zinc silicate (Zn2SiO4) (space group #148) / r²SCAN+rVV10 / computed minimum direct band gap 3.45 eV; vs measured: band gap 5.4 eV (willemite)
TeCl4 (space group C2/c) / r2SCAN meta-GGA / volume per atom 32.0 Å3/atom; vs measured: volume 29.59 Å³/atom (173 K, diffraction)
layered perovskite strontium orthotitanate / r²SCAN+D4 / total (electronic + ionic) dielectric constant 55.2; vs measured: static permittivity 39.41 (tetragonal Ruddlesden-Popper n=1, ceramic, Hakki-Coleman dielectric resonator)
CdNa2Ge2S6 (space group #9) / r²SCANh / computed E_gap 3.47 eV
α-AuTi / DFT-LDA / a 3.280 Å / c 5.942 Å; vs measured: a = 3.33 Å (TiCu type (B11), room-temperature phase)
alpha-strontium metasilicate / DFT (PBEsol) / formation enthalpy -3.09 eV/atom; vs measured: formation enthalpy -389.8 kcal/mol (298 K)
rock-salt calcium sulfide (space group #225) / revTPSS / volume per atom 23.1 Å3/atom; vs measured: volume 23.03 Å³/atom (diffraction)
iridium diselenide (IrSe2) (space group #62) / r²SCAN+rVV10 / a 21.049 Å / lattice constant b 3.749 Å / c 5.954 Å; vs measured: a = 20.94, b = 3.74, c = 5.93 Å (diffraction, on the paper's own axes)
cerium(III) oxide (Ce2O3) (space group #164) / BLYP / formation enthalpy -3.46 eV/atom; vs measured: formation enthalpy -429.31 kcal/mol, or -3.7233 eV/atom (hexagonal, 298.15 K, oxygen bomb calorimetry)
bixbyite lutetium oxide / r²SCAN+rVV10 / cohesive energy E_coh 7.46 eV/atom
CaC2-type lutetium dicarbide (space group #139) / DFT (PBEsol) / volume per atom 12.3 Å3/atom
CrSb2 (space group Pnnm) / AM05 / longitudinal sound speed 4.46 km s⁻¹ / S-wave velocity V_S 2.60 km s⁻¹ / T_D 305 K; vs measured: Debye temperature 290 K (marcasite/loellingite type, 90 K, calorimetric, maximum of the temperature-dependent Debye temperature)
Tb3Fe5O12 (space group Ia-3d) / r²SCAN0 / bulk modulus 179 GPa
PbFeO(BO3) (space group Pnma) / r²SCAN+D4 / a 6.912 Å / lattice constant b 5.961 Å / c 8.447 Å; vs measured: a = 6.984, b = 5.974, c = 8.345 Å (diffraction, on the paper's own axes)
BeTe (space group F-43m) / AM05 / bulk modulus 58 GPa; vs measured: bulk modulus 66.8 GPa
orthorhombic FeLuO3 (space group #62) / vdW-DF2 / spin moment per Fe atom 3.53 μB; vs measured: FeLuO3 (P63cm): ordered moment 2.84 μB (for Fe, 6 K, neutron diffraction)